Computed values

GGA-PBE predicts that rhombohedral Y2ScAlN4 (space group #166) (under biaxial strain of +1% in the (10-10) plane) has a strain energy of 2.547 meV atom⁻¹ and a mean biaxial stress (tension positive) of 3.264 GPa.

GGA-PBEsol gives Na3Ag3O2I2 (space group P-4m2) an atomic volume of 19.3 Å³/atom.

Measurements on unstrained Li3Bi (Fm-3m) find a band gap of 0.7 eV (thermal gap). GW (G0W0@PBE) predicts that hexagonal Li3Bi (space group #194) (+1.6% [11-20] uniaxial strain) has a calculated band-gap energy of 0.79 eV.

PBE+D3(BJ) gives WSSe (space group P-6m2) (-1% biaxial strain in the (0001) plane) an average electron effective mass of 0.45 mₑ.

SevenNet-l3i5+D3(BJ) (machine-learned potential) gives SbIn3O6 (space group R3) an atomic volume of 13.5 Å³/atom.

SevenNet-l3i5 (machine-learned potential) predicts that orthorhombic HfPdSi2 (space group #51) has a formation enthalpy of -0.52 eV/atom.

HSE06@PBE gives a 2D sheet of Mo2S3Se (uniaxial strain of -0.75% parallel to the shortest primitive vector) a calculated band-gap energy of 2.18 eV.

Measurements on unstrained GeS (orthorhombic layered, Pnma) find a hole mass of 1.59 m_e (along b, 77 K, ARPES). rev-vdW-DF2 gives orthorhombic GeS (+2% strain along [001], no Poisson relaxation) (remark: doubtful) a hole eff. mass (directional harmonic avg.) of 0.490 mₑ.

DFT-LDA gives rhombohedral InAlO3 (space group #161) (under biaxial strain of +2% in the (0001) plane) a strain energy of 11.80 meV atom⁻¹ and a mean biaxial stress (tension positive) of 9.187 GPa.

GGA-PBEsol predicts that orthorhombic YScAlN3 (space group #44) has a calculated band-gap energy of 0.46 eV.

GGA-PBEsol gives orthorhombic TaNb2Co8Ni (space group #25) (remark: doubtful: it includes the strain energy of another functional's geometry) a formation enthalpy of -0.22 eV/atom.

GGA-PBE predicts that tetragonal Ti2HfCN2 (space group #139) has an atomic volume of 10.7 Å³/atom.

rev-vdW-DF2 predicts that tetragonal Sn5Mg3O8 (space group #99) has an average electron effective mass of 0.60 mₑ.

HSE06 hybrid DFT predicts that trigonal Gd2O2Se (space group #164) (-3.6% [0001] uniaxial strain) has a largest atomic spin magnetic moment of 6.851 μB.

SevenNet-l3i5 (machine-learned potential) predicts that orthorhombic Ba2ZrTiO6 (space group #25) has a formation enthalpy of -3.15 eV/atom.

GGA-PBEsol gives tetragonal Li2SrSnS4 (space group #121) (+1.2% [100] uniaxial strain) a lowest ω_opt(Γ) (< 0 if imaginary) of 94.44 1/cm, an average ε_∞ of 5.367 and a mean long-wavelength refractive index of 2.317.

GGA-PBE gives tetragonal WAlN (space group #129) (in the TaAlN lattice) a mean nearest-neighbor separation of 2.378 Å and a mean distance between the tungsten site and the 5 closest atoms of 2.192 Å.

GW (G0W0@PBEsol) gives orthorhombic AlVO4 (space group #65) a calculated band-gap energy of 1.48 eV.

r2SCAN meta-GGA predicts that rhombohedral HfTi4Nb2N7 (space group #160) has a density of states N(E) averaged over approximately E_F ± 0.4 eV of 0.399 states/eV per atom.

PET-OMAD-S (machine-learned potential) predicts that monoclinic BaCaSi4 (space group #10) has an atomic volume of 22.8 Å³/atom.

GFN1-xTB (tight binding) predicts that Ge3Si5 (space group P3m1) (+1.8% shear strain between [1-100] and [11-20]) has a strain energy of 1.023 meV atom⁻¹ and a shear stress σ_s of 0.783 GPa.

Experimentally, LiCd (Fd-3m) has a = 6.701 Å (NaTl type (B32)). GGA-PBEsol predicts that NaTl-type LiCd has a ρ of 5.491 g/cm^3, a mean nearest-neighbor separation of 2.862 Å, a unit-cell edge length a of 6.610 Å and a mean distance between the cadmium site and the 8 closest atoms of 2.862 Å.

GGA-PBEsol predicts that tetragonal Cr2Ga (space group #139) has a formation enthalpy of -0.06 eV/atom.

SevenNet-l3i5 (machine-learned potential) gives cubic Mn3Ga (space group #223) (remark: not the ground state) a polycrystalline longitudinal elastic wave velocity v_l of 6.170 km s⁻¹, a v_t (polycrystal) of 2.936 km s⁻¹ and a Debye temperature from elastic wave velocities of 432.7 K.